r²SCAN gives PdP2 (palladium phosphide) [C2/c, monoclinic] a crystallographic density Dx of 5.52 g/cm^3, an energy relative to the most stable decomposition products of -166 meV per atom and a crystal binding energy relative to isolated atoms of 4.12 eV atom⁻¹. Experiment gives it a density of 5.638 g/cm³ (x-ray).

r²SCAN predicts that LuAuSi (lutetium gold silicide) [P-6m2, hexagonal] has an average volume per atom of 19 Å^3/atom. As measured, LuAuSi (P-6m2) has a volume of 18.79 Å³/atom (diffraction).

HSE gives BaZnAlI7 (barium zinc aluminum iodide) [P1, triclinic] a calculated band-gap energy of 4.1 eV.

r²SCAN predicts that NiHg4 [Im-3m] has a r2SCAN electron-phonon resistivity at room temperature in the lowest-resistivity direction of 15.85 micro-ohm cm, a ρ_max/ρ_min over crystal directions in r2SCAN of 1, a phonon contribution to the resistivity at 77 K (Ziman formula, r2SCAN meta-GGA) of 3.46 micro-ohm cm, a r2SCAN phonon-limited TCR at room temperature of 0.34 % per K, a Drude relaxation time at room temperature (r2SCAN) of 22.5 fs and a Drude plasma frequency calculated with r2SCAN of 3.70 eV.